First-principles data

Within DFT (PBE), Ti2Rh [I4/mmm] is found to have a volume per atom of 15.4 Å³/atom.

Experimentally, As (Cmce) has a volume of 22.13 Å³/atom (diffraction). Within r2SCAN meta-GGA, orthorhombic As is found to have a volume per atom of 24.7 Å³/atom.

In the lab, La2GeI2 (P-3m1) shows a volume of 37.29 Å³/atom (diffraction). Within DFT (PBE), La$_2$GeI$_2$ [P$\bar{3}$m1] is found to have a volume per atom of 41.3 Å³/atom.

Within r2SCAN meta-GGA, LaCo$_2$Zn$_2$ [I4/mmm] is found to have a volume per atom of 17.2 Å³/atom.

LiSiP [Cmcm] was studied in LAK, where its volume per atom equals 18.1 Å³/atom.

CsFe$_2$As$_2$ [I4/mmm] (spin-paired calculation) was studied in r²SCAN+rVV10, where its volume per atom equals 21.3 Å³/atom.

When Rb2HgO2 (I4/mmm) is measured, the volume is 24.39 Å³/atom (diffraction). Rb$_2$HgO$_2$ [I4/mmm] was studied in r2SCAN meta-GGA, where its volume per atom equals 24.4 Å³/atom.

Within r2SCAN meta-GGA, BiOsTcO$_6$ [P$\bar{3}$1c] is found to have a volume per atom of 13.1 Å³/atom.

Within HSEsol, Zn$_2$SiTe$_4$ [I$\bar{4}$] is found to have a volume per atom of 28.6 Å³/atom.

ZrPdSi [Pnma] was studied in DFT (PBE), where its volume per atom equals 16.6 Å³/atom.

Within r²SCAN+rVV10, RbLuMg$_3$Se$_5$ [P3m1] is found to have a volume per atom of 27.4 Å³/atom.

Within DFT (PBE), AgAlSiS$_4$ [I$\bar{4}$] is found to have a volume per atom of 22.0 Å³/atom.

Cu3SeS5 [P2/m] was studied in r²SCAN+rVV10, where its volume per atom equals 16.7 Å³/atom.

ordered Cs$_{0.6}$Li$_{0.4}$Cl [P$\bar{4}$m2] was studied in r2SCAN meta-GGA, where its volume per atom equals 29.3 Å³/atom.

Within r²SCAN+U, KNiFeF$_6$ [Imma] is found to have a volume per atom of 15.1 Å³/atom.

Hf$_2$MoRe$_3$ [Ama2] was studied in r2SCAN meta-GGA, where its volume per atom equals 17.3 Å³/atom.

In the lab, K2Cd2O3 (P21/c) shows a volume of 18.24 Å³/atom (diffraction). K$_2$Cd$_2$O$_3$ [P2$_1$/c] was studied in DFT (PBE), where its volume per atom equals 19.0 Å³/atom.

HoScO$_2$Br$_2$ [P2/c] was studied in r²SCAN+rVV10, where its volume per atom equals 21.5 Å³/atom.

Within DFT (PBE), PdO$_2$ [Pnma] is found to have a volume per atom of 11.4 Å³/atom.

When MnAlF5 (Cmcm) is measured, the volume is 12.03 Å³/atom (diffraction). MnAlF5 [Cmcm] was studied in r²SCAN+rVV10, where its volume per atom equals 11.9 Å³/atom.

In experiments on Li2AgSn (F-43m), the volume is 17.58 Å³/atom (diffraction). Within DFT (PBE), Li2AgSn [F-43m] is found to have a volume per atom of 17.9 Å³/atom.

Within r2SCAN meta-GGA, LiFeCoGe [I$\bar{4}$m2] is found to have a volume per atom of 11.9 Å³/atom.

Within r2SCAN meta-GGA, KV$_2$F$_6$ [Fm$\bar{3}$m] is found to have a volume per atom of 14.1 Å³/atom.

Within r2SCAN meta-GGA, ThRu$_3$C [Pm$\bar{3}$m] (spin-paired calculation) is found to have a volume per atom of 14.9 Å³/atom.